{"formula": "MnBi2Se4", "sg": "C2/m, no. 12", "xc": "r2SCAN+rVV10", "largest local moment [Bohr magnetons]": 4.38, "μ_0M_s [T]": 0.00, "lowest energy among non-FM spin configurations, referenced to FM [meV per magnetic atom]": -14, "experimental value": "ordered moment = 3.45 μB (single crystal, for Mn, 4.2 K, single-crystal neutron diffraction)"}
{"formula": "MgPbOCl2", "sg": "C2/m, no. 12", "xc": "hybrid DFT (HSE06)", "calculated direct gap E_g^dir [eV]": 3.82}
{"formula": "LiMn6Ga2Ge4", "sg": "P6/mmm", "case": "double counting: fixed, kelvin: 600", "xc": "PBEsol+DMFT at 600 K with a fixed double counting, paramagnetic", "DMFT spectral gap in the paramagnetic state [eV]": 0.0, "maximum persistent local magnetic moment along one axis in the paramagnetic state (DMFT) [Bohr magnetons]": 2.2, "maximum instantaneous local moment along a single axis (DMFT) [Bohr magnetons]": 2.74}
{"formula": "KCuTe", "sg": "P63/mmc", "xc": "an optimally tuned hybrid with spin-orbit coupling", "calculated band gap [eV]": 2.3}
{"formula": "TaWNi", "sg": "P4/nmm", "xc": "DFT (PBE)", "average volume per atom [Å^3/atom]": 15}
{"formula": "double perovskite NbScCa2O6", "xc": "DFT (r2SCAN)", "average volume per atom [Å^3/atom]": 12}
{"formula": "Nb9Se", "sg": "C2/m", "xc": "r2SCAN+rVV10", "average volume per atom [Å^3/atom]": 18}
{"formula": "Ir2La5", "sg": "C2/c, no. 15", "xc": "DFT (PBE)", "average volume per atom [Å^3/atom]": 31}
{"formula": "α-AgSbS2", "sg": "C2/c, no. 15", "xc": "hybrid DFT (HSE06)", "calculated band gap [eV]": 2.0, "experimental value": "band gap = 1.7 eV (miargyrite)"}
{"formula": "SnClF3", "sg": "P4/nmm, no. 129", "xc": "r2SCAN+rVV10", "density ρ [g/cm3]": 3.88, "E_hull (compound itself excluded from the hull) [meV/atom]": 2, "atomization energy per atom [eV atom⁻¹]": 3.80}
{"formula": "MnTiO2F4", "sg": "P1", "xc": "r2SCAN+U", "magnetic moment per atom [μB per atom]": 0.0}
{"formula": "Re2CeSi", "sg": "Cmcm, no. 63", "xc": "DFT (PBE)", "density ρ [g/cm3]": 12.69, "E_hull (compound itself excluded from the hull) [meV/atom]": 248, "atomization energy per atom [eV atom⁻¹]": 6.30, "DOS at E_F [per eV per atom]": 0.92}
{"formula": "CdSbO2Cl", "sg": "P21/c", "xc": "DFT (r2SCAN)", "density ρ [g/cm3]": 5.43, "E_hull (compound itself excluded from the hull) [meV/atom]": -6, "atomization energy per atom [eV atom⁻¹]": 3.51}
{"formula": "SnZrLu", "sg": "Pnma, no. 62", "xc": "DFT (r2SCAN)", "average volume per atom [Å^3/atom]": 25}
{"formula": "TiAuF6", "sg": "Cmmm, no. 65", "xc": "DFT (r2SCAN)", "largest local moment [Bohr magnetons]": 0.60, "μ_0M_s [T]": 0.00, "lowest energy among non-FM spin configurations, referenced to FM [meV per magnetic atom]": -20}
{"formula": "Au3Dy2Si3", "sg": "Amm2, no. 38", "xc": "DFT (r2SCAN)", "density ρ [g/cm3]": 10.85, "E_hull (compound itself excluded from the hull) [meV/atom]": -1, "DOS at E_F [per eV per atom]": 0.26}
{"formula": "ZrMgF6", "sg": "P42/m, no. 84", "xc": "hybrid DFT (HSE06)", "calculated band gap [eV]": 8.5}
{"formula": "Zn3Sm", "sg": "R-3m, no. 166", "xc": "DFT (PBE)", "density ρ [g/cm3]": 7.61, "E_hull (compound itself excluded from the hull) [meV/atom]": 39, "DOS at E_F [per eV per atom]": 0.63}
{"formula": "FeCrO3", "sg": "R-3", "xc": "DFT (PBE)", "largest local moment [Bohr magnetons]": 3.51, "μ_0M_s [T]": 0.47, "lowest energy among non-FM spin configurations, referenced to FM [meV per magnetic atom]": -243}
{"formula": "MoPdAgCl6", "sg": "C2/m, no. 12", "xc": "r2SCAN+U+rVV10", "calculated band gap [eV]": 0.6}
{"formula": "GdSiTe3", "sg": "C2/m, no. 12", "xc": "r2SCAN+rVV10", "largest local moment [Bohr magnetons]": 7.05, "μ_0M_s [T]": 0.00, "lowest energy among non-FM spin configurations, referenced to FM [meV per magnetic atom]": -0.8}
{"formula": "CoBa2Si2O7", "sg": "P-421m, no. 113", "xc": "DFT (PBEsol)", "remark": "the magnetic order is undecided", "largest local moment [Bohr magnetons]": 2.35, "μ_0M_s [T]": 0.00, "lowest energy among non-FM spin configurations, referenced to FM [meV per magnetic atom]": -12}
{"formula": "SrCN2", "sg": "I4/mcm, no. 140", "xc": "DFT (r2SCAN)", "G [GPa]": 42, "modulus of elasticity [GPa]": 105}
{"formula": "FeO", "sg": "Fddd, no. 70", "xc": "r2SCAN+U", "largest local moment [Bohr magnetons]": 3.32, "μ_0M_s [T]": 0.00, "lowest energy among non-FM spin configurations, referenced to FM [meV per magnetic atom]": -80, "experimental value": "FeO (Fm-3m): ordered moment = 4.03 μB (for Fe, for the composition Fe₀.₉₉O, at 8 K, by neutron diffraction, on a powder)"}
{"formula": "Cu2InGaS4", "sg": "I-4", "xc": "DFT (PBE)", "calculated direct gap E_g^dir [eV]": 0.29}
{"formula": "PbCa", "sg": "P4/mmm, no. 123", "xc": "DFT (r2SCAN)", "bulk modulus B [GPa]": 39}
{"formula": "Gd9O3N7", "sg": "Cm, no. 8", "xc": "DFT (PBE)", "magnetic moment per atom [μB per atom]": 1.8}
{"formula": "ordered Zr0.75Ti0.25O2", "sg": "I-42m, no. 121", "xc": "hybrid DFT (HSE06)", "calculated direct gap E_g^dir [eV]": 5.20}
{"formula": "SnUPa2", "sg": "P4/mmm, no. 123", "xc": "DFT (r2SCAN)", "largest local moment [Bohr magnetons]": 1.83, "μ_0M_s [T]": 0.00, "spin polarization ratio at the Fermi energy (absolute value) [%]": 0.0, "lowest energy among non-FM spin configurations, referenced to FM [meV per magnetic atom]": -88}
{"formula": "IrCsSe2", "sg": "R-3m, no. 166", "xc": "DFT (PBE)", "calculated direct gap E_g^dir [eV]": 1.14}
{"formula": "LuHCl", "sg": "R-3m, no. 166", "xc": "vdW-DF3-opt2", "E_form [eV atom⁻¹]": -1.5}
{"formula": "Ni13Ca3B2", "sg": "P6/mmm, no. 191", "xc": "DFT (PBE)", "E_form [eV atom⁻¹]": -0.2}